Calculated properties

DFT (r2SCAN) run on Li2GeO3 in Cmc21 finished: formation energy = -2.12 eV/atom
r²SCAN+D3 run on CuAu-I-type platinum manganese finished: volume = 14.5 Å³/atom [experiment: volume 13.79 Å³/atom (diffraction)]
BLYP run on FeLa4Sb2S10 in Pbcm finished: volume = 24.5 Å³/atom [experiment: volume 22.43 Å³/atom (293 K, diffraction)]
vdW-DF2 run on Heusler Ni2HfAl in Fm-3m finished: lattice constant a = 6.202 Å [experiment: a = 6.08 Å]
r²SCAN+D3 run on D03 triiron silicide finished: lattice constant a = 5.593 Å [experiment: a = 5.64 Å]
vdW-DF2 run on CaC2-type potassium superoxide finished: lattice constant a = 3.932 Å, lattice constant c = 6.772 Å [experiment: a = 5.704 Å (low-temperature, CaC2 type, larger face-centred tetragonal cell)]
HSEsol run on cubic perovskite cesium calcium chloride finished: theoretical band gap = 6.69 eV
vdW-DF-cx run on chalcopyrite zinc germanium phosphide in I-42d finished: elastic constant C33 = 126 GPa, elastic constant C44 = 64.8 GPa, elastic constant C66 = 64.3 GPa
BLYP run on MnI2 in P-3m1 (remark: it relaxed far from the starting structure; in its own antiferromagnetic order) finished: magnetic moment = 0.00 μB/atom
PBE+D3 run on 8H hexagonal perovskite Ta3Ba4LiO12 finished: electronic permittivity = 4.68
vdW-DF2 run on defect chalcopyrite ZnGa2Se4 in I-4 finished: lattice constant a = 5.772 Å, lattice constant c = 11.384 Å [experiment: a = 5.496, c = 10.99 Å (defect chalcopyrite, 298 K, structure uncertain)]
hybrid DFT (HSE06) run on orthorhombic lanthanum gallate in Pnma finished: lattice constant a = 5.509 Å, lattice constant b = 7.783 Å, lattice constant c = 5.504 Å [experiment: a = 3.89 Å (perovskite, on the paper's own axes)]
revPBE+D3 run on BiBa6B3S12 in P21/c finished: lattice constant a = 12.824 Å, lattice constant b = 21.001 Å, lattice constant c = 8.248 Å, cell angle β = 101.34 degrees
r²SCAN+rVV10 run on rocksalt strontium oxide in Fm-3m finished: cohesive energy = 5.44 eV per atom [experiment: cohesive energy 239.8 kcal/mol, or 5.199 eV per atom (rock salt)]
optB86b-vdW run on alpha-magnesium bismuthide in P-3m1 finished: formation energy = -0.25 eV/atom [experiment: formation enthalpy -155 kJ/mol, or -0.321 eV/atom (La2O3 type (D5_2), 298 K)]
hybrid DFT (HSE06) run on CuSr2O2Br2 in I4/mmm (remark: of the electrons alone, at long wavelengths) finished: refractive index = 1.90, birefringence = 0.180
r²SCAN+D3 run on Co3Nb in P63mc finished: spin moment of Nb = 0.31 μB, spin moment of Co = 1.79 μB
mBJ run on CuAlTe2 (copper aluminum ditelluride) in I-42d, cell and ions relaxed in r2SCAN+rVV10 finished: theoretical band gap = 1.93 eV [experiment: band gap 2.18 eV (single crystal, 80 K, absorption edge from transmission and reflection)]
r²SCAN0 run on diyttrium carbide electride finished: volume = 23.1 Å³/atom [experiment: volume 22.71 Å³/atom (diffraction)]
LAK run on AlTa4C3 MAX phase finished: elastic constant C33 = 444 GPa, elastic constant C44 = 142 GPa, elastic constant C66 = 172 GPa
LAK run on hexagonal tantalum disilicide finished: volume = 14.6 Å³/atom [experiment: volume 14.47 Å³/atom (diffraction)]
HSEsol run on Ba2YbTaO6 in Fm-3m finished: theoretical least direct gap = 5.01 eV
optB88-vdW run on Rb2In2(Te4O10)(TeO3)2 in P-1 finished: theoretical band gap = 2.97 eV
PBE0 run on chalcopyrite copper gallium sulfide in I-42d finished: theoretical band gap = 2.83 eV [experiment: band gap 2.38 eV (chalcopyrite, 298 K)]